Calculated properties

| Crystal | Symmetry | Case | measured | Functional | Result |
|---|---|---|---|---|---|
| cubic Rb3Bi | - | - | - | DFT-LDA | density of states within about 0.2 eV of the Fermi energy 0.038 states/eV per atom |
| rhombohedral Hf5O4N | No. 166 | - | - | DFT (PBEsol) | density of states within about 0.2 eV of the Fermi energy 0.398 states/eV per atom |
| rhombohedral ordered Ta0.25Nb0.75C | No. 166 | lattice parameters set to TaNb3N4 values | - | DFT (PBE) | density of states within about 0.2 eV of the Fermi energy 0.344 states/eV per atom |
| cubic Ti6GaPb | No. 200 | - | - | revPBE | density of states within about 0.2 eV of the Fermi energy 1.434 states/eV per atom; spin polarization around the Fermi energy 6.18 %; highest spin moment of any atom 0.046 μ_B |
| Ti2Mo2CN | I-4m2 | - | - | r2SCAN meta-GGA | density of states within about 0.2 eV of the Fermi energy 0.801 states/eV per atom |
| rhombohedral Mg2SeSO2 | No. 160 | - | - | r2SCAN meta-GGA | density of states within about 0.2 eV of the Fermi energy 0.207 states/eV per atom |
| Ta3MoO6 | R3 | +1% uniaxial strain along [0001] | - | DFT (PBEsol) | density of states within about 0.2 eV of the Fermi energy 0.531 states/eV per atom; E_strained − E_unstrained 1.093 meV/atom; axial stress under uniaxial loading (tensile positive) 3.478 GPa |
| NbTe2 | - | nanosheet, +2.4% in-plane biaxial strain | - | rSCAN | density of states within about 0.2 eV of the Fermi energy 0.993 states/eV per atom; E_strained − E_unstrained 11.50 meV/atom; average in-plane stress (tensile positive) 2.061 N/m |
| hexagonal ordered Cd0.5Mg0.5Pt2 | No. 174 | - | - | DFT (PBE) | density of states within about 0.2 eV of the Fermi energy 0.461 states/eV per atom |
| layered perovskite Sr2MoO4 | - | - | - | DFT-LDA | density of states within about 0.2 eV of the Fermi energy 0.356 states/eV per atom |
| double perovskite Ba2FeMoO6 | - | - | ordered moment = 4.1 μB (for Fe, 10 K, neutron powder diffraction) | LAK | density of states within about 0.2 eV of the Fermi energy 0.196 states/eV per atom; spin polarization around the Fermi energy -100 %; highest spin moment of any atom 3.950 μ_B |
| AlB3N2P2 | Cm | - | - | PBE+D3(BJ) | density of states within about 0.2 eV of the Fermi energy 0.161 states/eV per atom |
| rhombohedral Si2C3 | No. 166 | - | - | rVV10 | density of states within about 0.2 eV of the Fermi energy 0.205 states/eV per atom |
| monoclinic PtPd2NiGe4 | No. 6 | -3% (001) biaxial strain | - | DFT (PBE) | density of states within about 0.2 eV of the Fermi energy 0.358 states/eV per atom; E_strained − E_unstrained 17.42 meV/atom; mean in-plane stress σ∥ (positive = tensile) -5.891 GPa |
| monoclinic B2NSb | No. 12 | - | - | DFT-LDA | density of states within about 0.2 eV of the Fermi energy 0.103 states/eV per atom |
| 211 MAX phase Nb2AlC | - | lattice parameters set to Nb2GaC values | - | AM05 | density of states within about 0.2 eV of the Fermi energy 0.395 states/eV per atom |